DFT results

Q: What does PBEsol give for neutral Sb(Ga) in Al3GaSb3Bi (Pmm2) (32 atoms/cell)?
A: The theoretical HOMO-LUMO gap is 0.000 eV.

Task: estimate the vdW-DF-cx result for neutral Vac(W) in CsNbWO6 (Imma) (36 atoms/cell).
Answer: total spin moment per cell 6 μ_B and largest atomic spin magnetic moment 0.734 μ_B

Q: What does SevenNet-0 (machine-learned potential) give for VW2Si6 (Fmmm) (remark: without LO-TO splitting)?
A: The top zone-centre optical mode is 372 1/cm.

Experimentally, YTaO4 (P2/c) has a formation enthalpy of -2067 kJ/mol (M' monoclinic, powder, 298 K, oxide melt solution calorimetry with literature oxide enthalpies).
Task: estimate the LDA result for M'-YTaO4 (P2/c).
Answer: ΔEf -3.66 eV atom⁻¹

Q: What does PBEsol give for In(Sn) in SnSiGe2 (Pmn2_1) (1 out of 8)?
A: The density of states N(E) averaged over approximately EF ± 0.4 eV is 0.097 states/eV per atom.

Task: estimate the PBEsol result for Pb(In) (site 1 of 2) in In2GaSb3 (P3m1) (1 out of 8).
Answer: lattice constant a 4.537 angstrom, cell length c 11.17 angstrom, average nearest-neighbor distance at the 4-coordinate dopant site 2.932 angstrom and relative change in volume per atom 1.724 %

Q: What does PBEsol give for Ti (Cmmm) (with +3% equibiaxial strain applied parallel to (10-10))?
A: The density of states N(E) averaged over approximately EF ± 0.4 eV is 1.184 states/eV per atom.

Q: What does PBE give for a TiPtSi2(100) slab (Pmn2_1) (film thickness 3.6 Å)?
A: The ionisation energy is 3.86 eV.

Q: What does PBE give for NbRuO4 (P21/c)?
A: The magnetic moment is 0.15 μB/atom.

Q: What does PBE give for AlGaSb2 (P-4m2)?
A: The θD^el is 265.5 K.

Task: estimate the r²SCAN result for N(C) in Ti3AlC (R-3m) (1 out of 7).
Answer: substitution energy E_sub -1.72 eV

Task: estimate the vdW-DF-cx result for a RuFe(110) slab (Pm-3m) (film thickness 10.5 Å).
Answer: theoretical bandgap energy 0.00 eV

Task: estimate the PBEsol result for neutral Vac(As) in In3P2As (I-4m2) (30 atoms/cell).
Answer: mean radial displacement of the defect's first coordination shell (positive outward) -0.364 angstrom and maximum displacement of a host atom from its unrelaxed position 0.438 angstrom

Q: What does PBE give for a SiGeO4(110) slab (C222_1) (film thickness 10.0 Å) (remark: doubtful: the cells may differ in a second way, such as a distortion that only some of them made, so their differences needn't come from the stated change)?
A: The EA is 4.44 eV.

Task: estimate the PBE result for HfZrRu2 (Fm-3m).
Answer: density of states N(E) averaged over approximately EF ± 0.4 eV 0.323 states/eV per atom, isotropically averaged Drude plasma energy 4.151 eV, orientationally averaged ρλ figure of merit 20.44 10⁻¹⁶ Ω m² and E_mix (ref. ZrRu and HfRu, both Pm-3m) 1.248 meV/atom

Q: What does AM05 give for a K(001) slab (Im-3m) (film thickness 5.2 Å) (remark: doubtful)?
A: The density of states N(E) averaged over approximately EF ± 0.2 eV is 0.942 states/eV per atom.

Task: estimate the PBE result for a Nb3Te4(0001) slab (P6_3/m) (film thickness 7.3 Å).
Answer: mean nearest-neighbour distance 2.727 angstrom, film thickness (nucleus to nucleus) 6.131 angstrom and minimum distance between any two atoms 2.646 angstrom

Task: estimate the SevenNet-l3i5 (machine-learned potential) result for AlNbO4 (Cmc21).
Answer: volume per atom 12.5 Å3/atom

Task: estimate the PBE+D3(BJ) result for a sheet of Bi3SbSe3Te3 (Pm) (1 layer) (remark: doubtful).
Answer: EA 4.79 eV

Task: estimate the PET-OMat-S (machine-learned potential) result for YIrCoSi2 (I-4m2).
Answer: compression modulus 158 GPa

Task: estimate the SevenNet-0 (machine-learned potential) result for Li2TaNbO6 (R3).
Answer: volume per atom 11.0 Å3/atom

As measured, Au3Cu (Pm-3m) has a volume of 15.58 Å³/atom (diffraction).
Task: estimate the PET-MAD-S 1.6 (machine-learned potential) result for L12-ordered Au3Cu.
Answer: volume per atom 16.3 Å3/atom

Q: What does PBEsol give for Zr6C5N (P-3m1)?
A: The lattice constant a is 3.294 angstrom and the cell length c is 16.10 angstrom.

Task: estimate the r²SCAN result for the (010) surface of CoNiCu (Imm2) (3.6 Å film).
Answer: theoretical bandgap energy 0.00 eV

Experiment gives HfTiO4 (orthorhombic alpha-PbO2 type, disordered, Pbcn) a formation enthalpy of -2034 kJ/mol (powder, 298 K, oxide-melt solution calorimetry with tabulated oxide enthalpies).
Q: What does vdW-DF-cx give for HfTiO4 (Pmmm) (remark: doubtful: it includes the strain energy of another functional's geometry)?
A: The ΔEf is -3.41 eV atom⁻¹.

Q: What does r²SCAN give for a sheet of Al2Ga2Te2SeS (remark: doubtful: it includes the strain energy of another functional's geometry)?
A: The enthalpy of mixing from the two-dimensional end members Ga4Te2SeS and Al4Te2SeS of the same structure type is -16.73 meV/atom.

Task: estimate the r²SCAN result for Sb(Sn) in SnSi3 (P3m1) (1 out of 9).
Answer: lattice constant a 4.033 angstrom, cell length c 6.649 angstrom, average nearest-neighbor distance at the 4-coordinate dopant site 2.577 angstrom and relative change in volume per atom -0.193 %

Q: What does PBEsol give for neutral H(i) in alpha-Fe (32 atoms/cell) (remark: doubtful)?
A: The largest atomic spin magnetic moment is 2.171 μ_B.

Task: estimate the PBE result for KLiTaNbO6 (R3).
Answer: average electron effective mass 0.86 m₀

Q: What does PBE0@PBE give for brucite (MgH2O2)?
A: The theoretical minimum direct band gap is 7.284 eV.

Task: estimate the PET-OMat-S (machine-learned potential) result for Ta2NbC2Si (I4mm).
Answer: ΔEf -0.32 eV atom⁻¹

Task: estimate the r²SCAN result for the (11-20) surface of GaAlPSb (R3m) (6.3 Å film).
Answer: ionisation energy 5.28 eV